{"formula": "calcium neptunate (CaNpO₄)", "sg": "C2/m", "xc": "r²SCAN", "calculated band gap E_g [eV]": 0.67}
{"formula": "YHfPt₂ intermetallic", "sg": "Pmmn", "xc": "r²SCAN+rVV10", "average volume per atom [Å3/atom]": 20.1}
{"formula": "ZnO:N ([N] = 10^17 cm⁻³, growth temperature 900 °C, anion share 1)", "xc": "VASP (PBEsol)", "acceptor level measured from the valence-band edge [eV]": 0.404}
{"formula": "Si, doped with 10^19.1 cm⁻³ Ga and 10^20 cm⁻³ Sn, grown at 900 °C", "xc": "Our DFT code (r²SCAN)", "remark": "an upper limit", "common logarithm of the compensating charge per cubic centimetre": 12}
{"formula": "Ni2CuSb", "sg": "Fm-3m", "xc": "r²SCAN", "average volume per atom [Å3/atom]": 13.0}
{"formula": "thorium tritelluride (ThTe₃)", "sg": "P2₁/m", "xc": "r²SCAN+rVV10", "average volume per atom [Å3/atom]": 35.9}
{"formula": "10-micron film of 2H BP doped to a level of 6 x 10^15 per cm³", "xc": "PBEsol", "energy relative to the constituent binaries [meV per atom]": 7.2}
{"formula": "hafnium tritelluride (HfTe₃)", "sg": "P2₁/m", "xc": "r²SCAN+rVV10", "magnetization M [μB/atom]": 0.00}
{"formula": "CaAsO2I", "sg": "Cmcm", "xc": "r²SCAN", "ρ_calc [g/cm³]": 4.77, "cohesive energy (E_coh) [eV atom⁻¹]": 4.24}
{"formula": "yttrium cadmium fluoride (YCdF₅)", "sg": "C2/c", "xc": "HSE06", "calculated E_g^dir [eV]": 6.34}
{"formula": "P impurity in Al₆Ga₃₀N₃₆", "xc": "HSE06 configuration-coordinate curves (equal parabolas), with PBE+U band edges corrected to HSE06", "E_b (hole capture) [eV]": 0.00644}
{"formula": "Ba3SbO", "sg": "Pm-3m", "case": "(110) surface", "xc": "r²SCAN+rVV10", "work function φ [eV]": 2.60}
{"formula": "ZnSbO2Cl", "sg": "P4mm", "xc": "r²SCAN+D4", "magnetization M [μB/atom]": 0.00}
{"formula": "radium barium oxide (RaBa₃O₄)", "sg": "Pm-3m", "xc": "r²SCAN", "average volume per atom [Å3/atom]": 21.9}
{"formula": "orthorhombic germanium(II) sulfide", "xc": "vdW-DF3-opt2", "average volume per atom [Å3/atom]": 20.7, "expt.": "volume 20.48 Å³/atom (diffraction)"}
{"formula": "IrPtBe₂ intermetallic", "sg": "Fm-3m", "case": "point defect Hᵢ", "xc": "r²SCAN", "E_b of one added H atom [eV]": -0.91, "V(host + one H atom) − V(host) [Å3]": 3.3, "net cell magnetic moment change ΔM for one added H atom [μB]": 0.00}